First-principles data

compound  symmetry  system  theory  remark  result  lab value
ZrP2  Pnma  (010) surface, 5.2 Å film  LDA  -  density of states N(E) averaged over approximately EF ± 0.2 eV 0.243 states/eV per atom  -
Sc3AlN4  I4/mmm  Si substituting for Al, 1 in 4  r2SCAN  -  substitutional energy 1.99 eV  -
GaIn₅P₆  P3m1  Sn-for-In substitution (SnIn) (site 4 of 5), 6.67% Sn-doped  PBE  -  cell parameter a 4.185 Å; cell parameter along the c axis 20.37 Å; doped-site bond distance d_avg, averaged over the 4 nearest neighbours 2.587 Å; volume change per atom 0.914 %  -
C54 titanium digermanide (001) surface  -  10.9 Å thick  LDA  -  density of states N(E) averaged over approximately EF ± 0.2 eV 0.766 states/eV per atom  -
Cu₂TeSe  P6̄m2  -  PBE  -  E_f 0.00 eV atom⁻¹  -
aluminum arsenide  -  -  RPBE+D3  -  Hill shear modulus 40.31 GPa; modulus of elasticity (Hill average) 101.7 GPa; elastic modulus C11 106.8 GPa; elastic modulus C12 53.35 GPa; elastic modulus C44 53.08 GPa; Hill-averaged Poisson ratio 0.262  shear modulus = 42.4 GPa, Young's modulus = 116 GPa, C11 = 120.5 GPa (cubic, 298 K), C12 = 57 GPa (zincblende, 298 K), C44 = 57.2 GPa (zinc blende, 300 K), Poisson's ratio = 0.3 (zincblende)
Ga6N5As  P3m1  -  SCAN  doubtful: the average over energy may be far from the value at the Fermi level itself, and can even change the other way  density of states N(E) averaged over approximately EF ± 0.4 eV 0.117 states/eV per atom  -
clausthalite (lead selenide)  -  -  WC  -  bulk modulus 53 GPa  bulk modulus = 54 GPa (clausthalite)
NbTiB₄  Immm  -  PBEsol  -  atomic volume 8.7 Å3/atom  -
Co₃Ru₂Si₅  P4/mmm  Ni-for-Co substitution (NiCo) (14-fold site), 1/12 substitution  PBEsol  -  substitutional energy 0.29 eV  -
Co₂Fe (001) surface  Cmcm  4.1 Å thick  vdW-DF-cx  doubtful: it includes the strain energy of another functional's geometry  surface formation energy 2.87 J/m²  -
MgZnBr4  -  sheet  HSE03  -  calculated band-gap energy 4.70 eV  -
SnPbSSe (112̄0) surface  R3m  6.4 Å thick  LDA  -  VBM depth below vacuum 4.43 eV  -
GaMoAs  Fmm2  neutral Mo-on-As antisite (MoAs), +0.8% biaxial strain in the (110) plane, 27-atom supercell  rev-vdW-DF2  -  density of states N(E) averaged over approximately EF ± 0.4 eV 0.412 states/eV per atom  -
Pt₂LaSi₂  I4/mmm  neutral Si self-interstitial (Siᵢ), 25-atom host supercell, chemical potentials taken from the elemental phases  SevenNet-0 (machine-learned potential)  -  E_form 2.65 eV  -
cadmium germanium arsenide  Amm2  Al-for-Ge substitution (AlGe) (site 2 of 2), 1/8 substitution  PBE+D3  -  density of states N(E) averaged over approximately EF ± 0.4 eV 0.290 states/eV per atom  -
ZnHg₃S₂Se₂  Pmm2  -  r2SCAN  -  cell parameter a 4.147 Å; lattice parameter b 8.412 Å; cell parameter along the c axis 5.961 Å; mass density 7.101 g cm⁻³; avg. NN distance rNN 2.497 Å; mean nearest-neighbour (NN) distance of mercury for a coordination number of 4 2.618 Å  -
AlSc₂N₃ (100) surface  C2/m  13.8 Å thick  LDA  -  calculated smallest valence-to-conduction band gap at the same k-point 0.520 eV  -
VScSi₄ (110) surface  F222  4.2 Å thick  vdW-DF-C09  -  WF 3.88 eV  -
GaAl₅As₄Sb₂  Cm  -  r2SCAN  -  average electron effective mass 0.35 m0  -
cinnabar CdTe  P3121  -  Stillinger-Weber (force field)  -  atomic volume 32.5 Å3/atom  CdTe (F-43m): volume = 34.01 Å³/atom (diffraction)
Zr2Se3S3  Pm  sheet, 1 layer  LDA  -  average electron effective mass 0.38 m0  -
Ga₃PAsSb  P3m1  neutral P-on-As antisite (PAs), 24-atom host supercell, chemical potentials taken from the elemental phases  PBE+D3  doubtful: it includes the strain energy of another functional's geometry  E_form -0.12 eV  -
GaAlB4N6  P3m1  -  HSE06@PBE  -  calculated max. energy gap near EF 4.477 eV; calculated E_gap (HOMO-LUMO) 4.477 eV  -
GeSnO₄  Cmmm  neutral Ge-on-Sn antisite (GeSn), 24-atom host supercell, chemical potentials taken from the elemental phases  r2SCAN  doubtful  E_form 0.25 eV  -
H₂InCrO₄  Pm  neutral H self-interstitial (Hᵢ), supercell of 32 atoms  LAK  -  cell spin magnetic moment 13 Bohr magnetons; largest on-site spin moment 3.250 Bohr magnetons  -
W3MoSi8  P2/m  neutral Si vacancy (site 1 of 4), 24-atom cell, from the pure elements  MACE-MPA-0 (machine-learned potential)  -  E_form 1.96 eV  -
TaTiN (100) surface  Cmmm  10.5 Å thick  PBE  -  surface formation energy 2.26 J/m²  -
Si₂CGe (112̄0) surface  P3m1  3.5 Å thick  PBE  doubtful: the gap is so narrow that the bands may be crossed or inverted  calculated smallest valence-to-conduction band gap at the same k-point 0.059 eV  -
CuSn  -  (101̄0)-oriented slab, t ≈ 7 Å, outermost Sn atoms replaced with Au  optB88-vdW  -  density of states N(E) averaged over approximately EF ± 0.2 eV 0.541 states/eV per atom  -
In2GaAlAs4  Cm  -  r2SCAN  doubtful: it includes the strain energy of another functional's geometry  E_f -0.45 eV atom⁻¹  -
TaHfC₂  P4/mmm  neutral C vacancy defect (VC) (next to 2 Hf and 4 Ta), supercell of 32 atoms  PBEsol  -  average displacement of first-nearest-neighbor atoms away from the defect site 0.101 Å; maximum host-atom displacement Δr_max 0.131 Å  -